Zn2LiNa3H8 (P-3m1, trigonal) was studied in r²SCAN, where its calculated band gap equals 4.6 eV. Within r²SCAN+rVV10, Bi2Sc3Te (C2/m, monoclinic) is found to have a single-crystal elastic constant C46 of 18.7 GPa. Within r²SCAN, PrMoO4Cl (P21/c) is found to have an average electron effective mass of 3.60 m0. Within r²SCAN, ullmannite (NiSbS) is found to have an Im ε_inter at ħω = 3 eV of 19 and an Im ε_inter at ħω = 5 eV of 8.5. Co2SeS (P2) was studied in r²SCAN+rVV10, where its average QTAIM charge of Co equals 0.59 e, its average QTAIM charge of Se equals -0.47 e and its average QTAIM charge of S equals -0.70 e. CoCsCl3 (P6_3/mmc, hexagonal) was studied in HSE06, where its largest sphere-integrated Co moment magnitude equals 2.68 Bohr magnetons. As measured, it has an ordered moment of 3.11 μB (single crystal, for Co, neutron diffraction). Within r²SCAN, SrV2TeO8 (C2/m) is found to have an E(VB) − E(VB−1) of 1.50 eV. CeNa2SbS4 (P2/m, monoclinic) was studied in r²SCAN, where its m*_DOS (electrons) equals 0.80 m0, its N_C (300 K) equals 1.8e+19 cm^-3, its energy separation to the next conduction band of the same spin equals 0.39 eV, its hole density-of-states effective mass equals 26 m0, its effective valence band density of states (300 K) equals 3.3e+21 cm^-3 and its energy separation to the next valence band of the same spin equals 1.10 eV. Within r²SCAN, Ga2Pt2ScCa (P-3m1, trigonal) is found to have a volume per atom of 19 Å3/atom. Al2Cs3As3 (P2_1/m, monoclinic) was studied in r²SCAN + SOC, where its r2SCAN E_g w/ SOC equals 1.51 eV. Within r²SCAN, SrBaGeO4 (P2_1/m, monoclinic) is found to have an electron effective mass along b of 0.41 m0, an electron mass in a direction 7° away from the perpendicular to the b–c plane of 0.46 m0 and an electron effective mass in a direction tilted 7 degrees from the c axis of 0.49 m0. Within r²SCAN+rVV10 shifted to the HSE06 gap, CaMg5(CO3)(PO4)3(OH) (P-1, triclinic) is found to have a direct absorption edge (α = 1 μm⁻¹) of 7.82 eV, a calculated onset energy in excess of the band gap E_g of 0.63 eV, a direct absorption edge (α = 10 μm⁻¹) of 8.42 eV, an α at 589 nm (direct transitions only) of 0.00 per μm and an ideal solar cell efficiency η (thickness L = 0.5 μm, direct absorption) of 0.0 %. Within r²SCAN, In2Pd6Ca3 (Im-3m, cubic) is found to have a main component V_zz of the EFG tensor at Ca of 2.26 ×10²¹ V/m², a η of the EFG at Ca of 0.00, an absolute value of eQV_zz/h at the calcium nucleus of 2.23 MHz, a highest nuclear quadrupole resonance frequency of calcium of 0.477 MHz, a main component V_zz of the EFG tensor at Pd of -8.95 ×10²¹ V/m² and a η of the EFG at Pd of 0.93. Within r²SCAN, Zr5In2C3 (R-3m) is found to have a L* value of 75, a CIELAB a* of -1, a CIELAB b* (+ yellow, − blue) of 3 and a chroma C* of 3. V6GaAl5 (Immm) was studied in r²SCAN, where its heat of formation equals -0.3 eV per atom. TiAl2MnO6 (R3, rhombohedral) was studied in r²SCAN+U, where its pressure derivative of the band gap equals -8.6 meV/GPa, its calculated band-gap deformation potential dE_g/d ln V equals 1.81 eV, its calculated derivative of the smallest direct gap with respect to ln V equals 1.86 eV, its slope of ln(magnetic moment) vs. ln(volume) equals 0.06 and its bulk modulus (K) equals 211 GPa. VAgK2Se4 (Fddd, orthorhombic) was studied in r²SCAN+rVV10, where its hull distance equals 0.0 meV atom⁻¹, its E_coh equals 3.58 eV per atom and its calculated density equals 4.10 g/cm3. SnNbHf (I4/mmm, tetragonal) was studied in r²SCAN, where its heat of formation equals -0.3 eV per atom. Within r²SCAN + SOC, KLi2Bi3S6 (C2/m) is found to have a spin splitting ΔE_VB of 0.00 meV, a VB spin-splitting coefficient α of 0.00 eV Å, a spin splitting of the conduction band of 0.00 meV and a spin-splitting coefficient α_CB of 0.00 eV Å. PtRb3O2 (Pnnm, orthorhombic) was studied in r²SCAN+rVV10, where its cohesive energy with SOC equals 3.36 eV per atom. Within r²SCAN, GaPt9Cr2 (P4/mmm, tetragonal) is found to have an average QTAIM charge of Cr of 1.19 e, an average QTAIM charge of Pt of -0.38 e and an average QTAIM charge of Ga of 0.99 e. Cr4MgO8 (R-3m, rhombohedral) was studied in r²SCAN+U, where its average QTAIM charge of Mg equals 1.76 e, its average QTAIM charge of Cr equals 1.95 e and its average QTAIM charge of O equals -1.20 e. Fr2RbCmCl6 (Fm-3m, cubic) was studied in r²SCAN+rVV10, where its mean Bader basin volume V_Bader of Fr equals 49.4 Å³, its mean Bader basin volume V_Bader of Rb equals 25.2 Å³, its mean atomic basin volume of curium from Bader analysis equals 18.6 Å³ and its mean Bader basin volume V_Bader of Cl equals 38.0 Å³. AlIn3 (R-3m, rhombohedral) was studied in r²SCAN, where its mean Bader basin volume V_Bader of In equals 25.3 Å³ and its mean Bader basin volume V_Bader of Al equals 19.9 Å³.